monoclinic yttrium oxide by DD-RSH-CAM with spin-orbit coupling → theoretical band gap 6.91 eV [experimental value: Y2O3 (cubic, Ia-3): band gap 5.6 eV]
zinc-blende InAs (F-43m) by r²SCAN → theoretical band gap 0.08 eV [experimental value: band gap 0.36 eV]
AlO$_{6}$Tm$_{3}$ (#148) by HSE06 (remark: 4f levels left out) → theoretical band gap 6.34 eV
BNd$_{3}$O$_{9}$W (#173) by HSE06 (remark: 4f levels left out) → theoretical band gap 4.89 eV
H$_{4}$HgRb$_{2}$ (#62) by r²SCANh → theoretical band gap 4.43 eV
NS$_{2}$Ti$_{2}$ (#164) by r²SCAN → theoretical band gap 0.00 eV
anatase (titanium dioxide) by r²SCAN → theoretical band gap 2.52 eV [experimental value: band gap 3.2 eV (anatase, bulk value)]
ZnS (zinc sulfide) (#186) by HSE06 → theoretical band gap 3.38 eV [experimental value: ZnS (β, zincblende, F-43m): band gap 3.84 eV]